Calculated properties

compound	symmetry	system	functional	remark	result	measured
Hg2Zn2Se3Te	Cm	-	BEEF-vdW	-	calculated band gap 0.00 eV	-
RbZnSb	P6̄m2, No. 187	lattice parameters set to KZnSb values	r2SCAN+D3(BJ)	-	calculated smallest direct gap 0.999 eV	-
Ca₂PdPtGe₆	Amm2, No. 38	-	PBEsol	-	density 6.947 g/cm³; mean distance to the nearest neighbour 2.606 Å; lattice constant a 6.205 Å; lattice constant b 6.240 Å; lattice constant c 10.09 Å; mean distance from Ca to its 17 nearest neighbours 3.361 Å	-
VCr₂	Fd3̄m, No. 227	-	SevenNet-l3i5 (machine-learned potential)	-	lowest optical phonon at the zone centre (negative if imaginary) 167.6 cm⁻¹	-
BaSr₂CaTe₄	P2/m, No. 10	-	PET-OMAD-S+D3(BJ) (machine-learned potential)	-	volume 34.6 Å³/atom	-
HgS	R3m, No. 160	-	r2SCAN	without LO-TO splitting	highest zone-center phonon 279 cm-1	HgS (P3121): highest zone-centre phonon = 342 cm⁻¹ (Raman and infrared spectroscopy)
IrPdCuGa	F-43m	-	PBEsol	-	bulk modulus 220 GPa	-
LiYRhAs	F4̄3m, No. 216	lattice parameters set to LiYRhSb values	r2SCAN	-	mean distance to the nearest neighbour 2.867 Å; mean distance from the As site to its 8 nearest neighbours 2.867 Å	-